Compound	Space group	Theory	Remark	Result	expt.
Li6 Mg1 O4	P4₂/nmc	DFT-HSE06	-	computed electronic band gap 6.32 eV	-
As1 Ru1 Sc1	Pnma	DFT-PBE	-	net spin moment 0.00 Bohr magnetons per atom	-
Hf2 N1 Zr1	P6₃/mmc	DFT-r2SCAN	-	density ρ 10.96 g/cm3; energy relative to competing phases 88 meV/atom; E_coh 6.76 eV/atom; N(E_F) 0.83 per eV per atom	-
P2 Rb1 Rh2	P4/mmm	r2SCAN+rVV10	-	net spin moment 0.00 Bohr magnetons per atom	-
Fe1 La2 O6 Rh1	R3̄	r2SCAN+U	-	CBM effective mass 3.21 m₀	-
Ba2 I2 O1	Ibam	DFT-r2SCAN	-	electronic part of the relative permittivity at the r²SCAN level 3.72	-
Mo5Si6	I4/mmm	DFT-r2SCAN	-	volume 13.8 Å³ per atom	-
Ag6 Ga1 Zn1	Fm3̄m	DFT-PBEsol	-	formation energy per atom -0.04 eV/atom	-
β-gallium selenide	-	GW (G0W0@r2SCAN)	-	computed electronic band gap 2.22 eV	band gap 2.0 eV
lithium tetrafluoroaluminate (LiAlF₄)	Imm2	DFT-r2SCAN	-	net spin moment 0.00 Bohr magnetons per atom	-
Br2 La2 Na1 Zn5	R3̄m	r2SCAN, from the Fermi surface	-	direction-averaged plasma frequency 2.36 eV	-
zinc-blende cadmium selenide	-	r2SCAN+rVV10	-	formation energy per atom -0.73 eV/atom	CdSe (P63mc): formation enthalpy -140 kJ/mol (298 K, thermochemical tables)
Ce1 Li2 P2	P3̄m1	DFT-r2SCAN	-	density ρ 3.61 g/cm3; energy relative to competing phases 10 meV/atom; E_coh 3.93 eV/atom	density 3.45 g/cm³ (hexagonal, X-ray density, X-ray diffraction)
As1 Br1 Hg3 Se4	P6₃mc	DFT-HSE06	-	computed E_g^dir 2.19 eV	-
hexagonal Na3Sb	P63/mmc	r2SCAN, of the electrons alone, at long wavelengths	-	RI 2.671; optical birefringence 0.030	-
C1 Ge1 Th3	Cmcm	PBEsol, at 300 K with vibrations	-	PBEsol volume at 300 K including vibrational effects 23.58 Å³ per atom	-
Cs1 Pb7	R3̄m	DFT-r2SCAN	-	RMS Fermi velocity v_F,rms 5.64 10⁵ m/s; intermediate plasma frequency ω_p normalized to the smallest ω_p 5.0	-
Ca2 Ge3 Pd1	P6/mmm	r2SCAN, for the best-conducting or the mean polarisation	-	energy ħω_pl of the lowest plasma resonance (highest-conductivity or mean polarisation) 1.34 eV	-
Al1 Cu1 Zn4	P3m1	DFT-r2SCAN	-	net spin moment 0.00 Bohr magnetons per atom	-
Ba2 F2 O2	C2/m	the Bethe-Salpeter equation (on r2SCAN's bands)	-	BSE binding energy of the lowest singlet exciton 1.765 eV; energy offset ΔE of the lowest optically bright exciton from the lowest singlet state 1518 meV; total oscillator strength of the lowest bright exciton 0.12 per nm³; exciton singlet–triplet splitting 1029.5 meV	-
Ru3 Si1 Zr2	R3̄m	DFT-r2SCAN	-	frequency of the lowest Γ-point optical mode -56 cm⁻¹; highest Γ-point phonon frequency without LO–TO splitting 426 cm⁻¹	-
thorium oxysulfide (ThOS)	P4/nmm	DFT-r2SCAN	-	CBM effective mass 0.52 m₀	-
As2 Ge1 Se2 Si1	Pnna	r2SCAN+rVV10	-	volume 25.1 Å³ per atom	-
Cs1 I4 Tl1	I4̄	DFT-r2SCAN	-	frequency of the lowest Γ-point optical mode 13 cm⁻¹; highest Γ-point phonon frequency without LO–TO splitting 146 cm⁻¹	-
Ba2 Ga1 Tl3	P2/m	DFT-r2SCAN	-	volume 32.3 Å³ per atom	-
CsAuH4	I4/mcm	r2SCAN+rVV10	-	density ρ 4.98 g/cm3; energy relative to competing phases 72 meV/atom; E_coh 2.47 eV/atom	-
SmAuSb2	P4/nmm	r2SCAN+rVV10	-	volume 24.6 Å³ per atom	-
Pt3Sn2Se6	R3m	HSE06 with spin-orbit coupling	-	overall single-axis fraction of the CBM spin texture (HSE06) 35 %; HSE06 lowest direct band gap minus fundamental band gap, both including spin–orbit coupling 0.44 eV; valley splitting energy at the top of the valence band with the HSE06 hybrid functional 0.000 meV	-
Ag3 Ca3 P1 Sb2	P6̄2m	DFT-r2SCAN	-	volume 23.4 Å³ per atom	-
Au1 Li2 Te2	P3̄m1	r2SCAN+rVV10	the magnetic order is undecided	net spin moment 0.15 Bohr magnetons per atom	-
Cu6 K1 Se5	P4̄m2	DFT-r2SCAN	-	intrinsic resistivity at 300 K 62.0 μΩ-cm	-
tetragonal strontium stannate	-	DFT-r2SCAN	-	electronic part of the relative permittivity at the r²SCAN level 3.96	-